titanium aluminum carbide (Ti2AlC) (R-3m) by DFT (PBEsol) → ρph(300 K) in the ab plane 11.55 μΩ-cm, phonon-limited electrical resistivity ρc at 300 K 48.39 μΩ-cm, electron-phonon coupling parameter 0.190, electron mean free path λ (300 K) 12.04 nm; vs experimental value: Ti2AlC (MAX phase): resistivity 36 μΩ cm (300 K, residual resistivity ratio 4.9); Ti2AlC (P63/mmc): resistivity 23 μΩ cm (300 K)
PdPtAgGa intermetallic (I4/mmm), +2% isotropic strain within the (001) plane by r2SCAN meta-GGA (remark: without LO-TO splitting) → highest-frequency Γ mode without LO–TO splitting 217 cm-1
GaAl3N3As (Cm), under 8 GPa pressure by HSE06 hybrid DFT → computed band gap 0.0 eV
RhCu2Ga intermetallic (P4/mmm), uniaxially strained by +3% along [110] by DFT (PBEsol) → lowest Γ-point phonon frequency excluding acoustic modes (imaginary reported as negative) 144.7 cm-1
barium scandium copper silicide (BaScCu2Si2) (P-3m1) by r2SCAN meta-GGA → bulk resistivity at room temperature 30 μΩ-cm
GeSi2 (P-3m1), +3% equibiaxial strain in (0001), other strain components zero by DFT-LDA → computed direct band gap 0.514 eV
LiSi2P3 (Imm2), shear strain of +1.5% between the [001] and [100] directions by SCAN+rVV10 → ΔE vs. the undeformed cell 0.828 meV per atom, τ 0.702 GPa
PbSn2Se2Te (P3m1) by HSE06 hybrid DFT (remark: doubtful: the gap is so narrow that the bands may be inverted) → hole effective mass (harmonic mean over directions) 0.070 mₑ
ordered Hg0.5Zn0.5Se (P3m1), in the HgZnS2 lattice by HSE06 hybrid DFT → computed band gap 0.9 eV
OsOCl2 (Immm) by HSE06+D3(BJ) → lowest Γ-point phonon frequency excluding acoustic modes (imaginary reported as negative) 148.4 cm-1
beta-MoSi2 (P6222) by DFT (PBEsol) → enthalpy of formation -0.6 eV per atom; vs experimental value: MoSi2 (I4/mmm): formation enthalpy -134 kJ/mol (298 K)
indium gallium aluminum phosphide (InGa2AlP4) (Amm2) by r2SCAN meta-GGA → density ρ 3.885 g/cm³, average nearest-neighbour interatomic distance 2.386 angstrom, lattice constant a 3.935 angstrom, b 7.874 angstrom, lattice constant c 11.18 angstrom, mean bond length between the P site and its 4 nearest neighbours 2.415 angstrom
Lu3Zr intermetallic (Pm-3m) by SOGGA → density of states N(E) averaged over approximately EF ± 0.2 eV 1.307 states/eV per atom
SiP (silicon phosphide) (P-3m1), +1% isotropic strain within the (0001) plane by rev-vdW-DF2 → atomic volume 21 A^3/atom; vs experimental value: unstrained SiP (Cmc21): volume 20.64 Å³/atom (293 K, diffraction)
Zr4AsC2S (P-6m2) by mBEEF (remark: doubtful: it includes the strain energy of another functional's geometry) → enthalpy of formation -1.3 eV per atom
Hg5S2Se3 (R3m) by PBEsol0+SOC → atomic volume 27 A^3/atom
BaYPt2 intermetallic (Amm2) by SCAN+rVV10 → density of states N(E) averaged over approximately EF ± 0.2 eV 0.446 states/eV per atom, ⟨vF⟩ 4.941 10⁵ m/s
Pd4Cu intermetallic (I4/mmm) by r2SCAN+SOC → atomic volume 14 A^3/atom
Zn2GeSiAs4 (I-4) by MACE-MPA-0 (machine-learned potential) → C44 39.95 GPa, isotropic Poisson ratio (VRH) 0.308, longitudinal sound speed in the polycrystalline material 4.724 km s⁻¹, vt (polycrystal) 2.487 km s⁻¹, Debye temperature (elastic) 291.7 K
lanthanum molybdenum nitride (LaMoN3) (Cmcm) by HSE06 hybrid DFT → computed band gap 1.8 eV
Y3Sc2InN6 (C2/m), +3.6% uniaxial strain along [010] by DFT (PBEsol) (remark: doubtful) → average high-frequency dielectric constant 10.33, zero-frequency electronic refractive index (directional average) 3.213
ordered Ge0.625Si0.375 (Cm), +1% isotropic strain within the (010) plane by DFT (PBEsol) → lowest Γ-point phonon frequency excluding acoustic modes (imaginary reported as negative) 68.00 cm-1
potassium tantalum oxide (KTaO2) (P6_3/mmc) by DFT (PBEsol) → atomic volume 12 A^3/atom
BeZn3TeS3 (R3m) by DFT (PBEsol) → Debye temperature (elastic) 344.1 K
CdZn3TeS3 (Amm2) by r2SCAN meta-GGA → computed band gap 0.5 eV
barium zirconium nitride (BaZrN2) (P4/nmm) by r2SCAN meta-GGA → atomic volume 18 A^3/atom
ScPtPdIn intermetallic (F-43m), -3.6% equibiaxial strain in (111), other strain components zero by HSE06 hybrid DFT → density of states N(E) averaged over approximately EF ± 0.2 eV 0.359 states/eV per atom, ⟨vF⟩ 8.498 10⁵ m/s, ΔE vs. the undeformed cell 52.96 meV per atom, average in-plane stress (σxx + σyy)/2 (tensile > 0) -14.87 GPa
Zn2Sn2Bi2PAs (P1) by PET-MAD-S 1.6 (machine-learned potential) → enthalpy of formation -0.1 eV per atom
NaBaSF (P4/nmm) by QSGW → computed band gap 5.9 eV
Ga4Se3S5 (P1), -2.4% biaxial strain in the (001) plane by r2SCAN meta-GGA → maximum first-shell bond length around gallium 2.461 angstrom
CuAl3P2Se2 (P-4m2) by DFT (PBEsol) → enthalpy of formation -0.6 eV per atom
white phosphorus (P-1), under 1.5 GPa pressure by DFT-LDA → atomic volume 20 A^3/atom; vs experimental value: P (P-1) at ambient pressure: volume 26.47 Å³/atom (158 K, diffraction)